Simulation summary

## orthorhombic TaVWN$_{3}$ (Amm2, orthorhombic), at a pressure of 1.5 GPa
DFT-LDA results
computed energy gap: 0.00 eV

## monoclinic GeSiN$_{2}$O (Cm, monoclinic), biaxial ε$_{∥}$ = -1.5%, (001) plane
HSE03 results
computed energy gap: 5.06 eV

## monoclinic SnPtS$_{4}$ (C2/m, monoclinic)
optB88-vdW results
computed energy gap: 0.80 eV

## cubic perovskite BiAlO$_{3}$ (Pm$\bar{3}$m, cubic), at a pressure of 2 GPa
GGA-PBEsol results
computed energy gap: 1.56 eV

## hexagonal Ti$_{2}$Al$_{3}$C$_{4}$ (P6$_{3}$/mmc, hexagonal)
GGA-PBE results
computed energy gap: 0.00 eV

## Ge3As4 (P-43m)
GGA-PBEsol results
remark: doubtful: the gap is so narrow that the bands may be crossed or inverted
computed energy gap: 0.12 eV

## monoclinic In$_{2}$AlAs$_{3}$ (Pm, monoclinic), ε_[100] = +2.4%, uniaxial
GGA-PBE results
remark: doubtful: the gap is so narrow that the bands may be crossed or inverted
computed energy gap: 0.13 eV

## trigonal BaAlGeH (P3m1, trigonal)
HSE06@PBE results
computed energy gap: 1.15 eV

## W3MoSe8 (Pmm2)
HSE06@PBE results
computed energy gap: 1.27 eV

## orthorhombic HfO$_{2}$ (hafnium(IV) oxide) (Pca2$_{1}$, orthorhombic)
GW (G0W0 from PBE) results
computed energy gap: 6.02 eV
observed: HfO2 (phase not stated): band gap 5.8 eV (approximate value)

## zinc-blende AlP (F-43m)
PBE0 results
computed energy gap: 3.05 eV
observed: band gap 2.45 eV (300 K, indirect)

## monoclinic Ta$_{6}$CAsN$_{4}$ (Pm, monoclinic), uniaxially strained by +3% along [100], zero transverse strain
revPBE results
computed energy gap: 0.00 eV

## NiAs-type NiBi (P63/mmc)
revPBE results
computed energy gap: 0.00 eV
observed: band gap 0 eV (B8_1, a metal, no gap)

## WMoSe$_{4}$, 2D sheet
HSE06@PBE results
computed energy gap: 1.93 eV

## W$_{2}$S$_{3}$Se, 2D sheet, in-plane uniaxial ε = +1%, ⊥ shortest lattice translation, other dimensions kept constant
optB88-vdW results
computed energy gap: 1.83 eV

## rhombohedral Y$_{2}$GaAlO$_{6}$ (R3, rhombohedral)
GGA-PBEsol results
computed energy gap: 4.96 eV

## KLi2BN2 (I4/mmm), +1.5% biaxial strain in the (110) plane, other dimensions held
DFT-LDA results
computed energy gap: 3.32 eV

## hexagonal MoN (molybdenum mononitride) (P6$_{3}$/mmc, hexagonal), ε_[0001] = -3%, uniaxial
GGA-PBE results
computed energy gap: 0.00 eV
observed: unstrained MoN (phase not stated): band gap 0 eV (a metal, no gap)

## SnSi7C8 (R3m)
LAK results
computed energy gap: 1.04 eV

## rhombohedral Pd$_{2}$Pt$_{3}$ (R$\bar{3}$m, rhombohedral)
GGA-PBE results
computed energy gap: 0.00 eV

## Ga2TeSe (P-3m1)
HSE06@PBE results
computed energy gap: 0.99 eV
observed: GaTe0.5Se0.5 (alloy, monoclinic, C2/m): band gap 1.8 eV (nanostructure, photoluminescence)

## tetragonal CaPbAl$_{4}$Te$_{8}$ (P422, tetragonal)
HSE06@PBE results
computed energy gap: 1.99 eV

## monoclinic GeSi$_{2}$C$_{2}$Sn (Cm, monoclinic), biaxial ε$_{∥}$ = -0.75%, (100) plane
DFT-LDA results
computed energy gap: 0.00 eV

## 10H-zinc monosulfide
GGA-PBE results
computed energy gap: 2.03 eV
observed: ZnS (zinc blende, F-43m): band gap 3.68 eV (direct, bulk)